Computed values

crystal, symmetry, system, method, remark, result, measured
LaPdZnGe2, I-4m2, "(100) surface, 4.2 Å film", hybrid DFT (HSE06), -, density of states within about 0.2 eV of the Fermi level 0.270 states/eV per atom, -
enargite-type Cu3SbS4, -, "copper-site tin (Sn_Cu) (site 2 of 2), 1-in-12 replacement", DFT (r2SCAN), -, lattice constant a 7.594 Å; lattice constant b 6.641 Å; lattice constant c 6.375 Å; mean distance from the doped site to its 4 nearest neighbours 2.435 Å; change in volume per atom 3.789 %, -
2H-TaS2, -, "ultrathin sheet, 4-layer slab", r2SCAN+D3(BJ), -, mean distance to the nearest neighbour 2.467 Å; height between the outermost atoms 21.56 Å; mean spacing of the layers 6.151 Å, -
orthorhombic V2BaO6, "C222, orthorhombic", "oxygen-site phosphorus (P_O) (site 1 of 5), 1-in-18 replacement", DFT (PBEsol), -, net spin moment of the cell 1 μB; largest spin moment on one atom 0.415 μB, -
trigonal W2ZrTe6, "P-31m, trigonal", -, rev-vdW-DF2, -, formation energy -0.18 eV per atom, -
W4Mo3, C2/m, "(001) surface, 15.6 Å film", r2SCAN+SOC, doubtful: it includes the strain energy of another functional's geometry, surface energy 4.04 J/m², -
tetragonal LaVO4, I41/amd, "Zn substituting for V, 1 in 6", DFT (PBEsol), -, calculated widest gap near the Fermi level 2.572 eV; calculated gap between filled and empty levels 0.000 eV, "undoped LaVO4 (monoclinic monazite, P21/c): band gap 3.5 eV (powder)"
rhombohedral ScInO3, "R3m, rhombohedral", "(11-20) face, 3.4 Å slab", DFT (r2SCAN), -, mean distance to the nearest neighbour 2.022 Å; distance between the film's outermost nuclei 2.093 Å; shortest distance between two atoms 1.918 Å, -